First-principles data

Co1 Fe2 Ir6 [P3̄1m] by HSE => atomic volume 13.6 Å3/atom
O3 Sr1 Ti1 [R3c] by r²SCAN => atomic volume 12.0 Å3/atom [measured: O3 Sr1 Ti1 (Pm-3m): volume = 11.91 Å³/atom (diffraction)]
Cu1 Ni1 Sb1 [F4̄3m] by MS1 => atomic volume 15.8 Å3/atom
Au2 Cu1 Ni1 Sn2 [Immm], +1.5% axial strain in the [001] direction by PET-OMat-S (machine-learned potential) => atomic volume 18.3 Å3/atom
ordered Mg₀.₅Zn₀.₅Se₀.₂₅S₀.₇₅ [C2] by r²SCAN => atomic volume 21.9 Å3/atom
As7 B2 Ga2 In3 [R3m] by GFN1-xTB (tight binding) => atomic volume 21.8 Å3/atom
CsCl-type IrGa by r²SCAN => atomic volume 13.9 Å3/atom [measured: volume = 13.55 Å³/atom (diffraction)]
Si5 Sn1 [I4̄m2], P = 3 GPa by WC => atomic volume 21.7 Å3/atom